Computed values

Ga2Al2PAs3 (space group P-4m2), -1% biaxial strain in the (001) plane | DFT-LDA | directional harmonic mean hole mass ⟨1/mh*⟩⁻¹: 0.179 m_e
Ga₃InN₄ (space group P3m1) | SevenNet-0+D3(BJ) (machine-learned potential) | lowest ω_opt(Γ) (< 0 if imaginary): 76.27 cm⁻¹
Y₂GaSn₂As (space group Amm2), -2.4% uniaxial strain along [100], other dimensions held | DFT (PBE) | electronic density of states near the Fermi level (within about 0.2 eV): 0.376 states/eV per atom | tension-positive uniaxial stress: -3.370 GPa
SnPtS4 (space group C2/m), +3% biaxial strain in the (001) plane | LDA (VWN) | directional harmonic mean hole mass ⟨1/mh*⟩⁻¹: 0.716 m_e
Ba₃Ti₂SnO₉ (space group Cmmm), +1.5% biaxial strain in the (010) plane | rigid-ion Morse (force field) | atomic volume: 14 A^3/atom
LiLaSb₂ (space group P4/nmm), -2.25% biaxial strain in the (001) plane | WC (remark: doubtful) | electronic density of states near the Fermi level (within about 0.2 eV): 0.147 states/eV per atom
La₄CoO₇ (space group C2/m) | PBE+U | formation enthalpy: -3.4 eV per atom
B20 cobalt monosilicide | GFN1-xTB (tight binding) (remark: without LO-TO splitting) | highest Γ-point phonon frequency: 411 cm⁻¹ [measured: highest zone-centre phonon = 420 cm⁻¹ (single crystal, infrared reflectivity)]